Calculated properties

Ti [Fm-3m] / DFT-PBEsol / average volume per atom 16.7 A^3/atom; vs experiment: Ti (P63/mmc): volume = 17.64 Å³/atom (diffraction)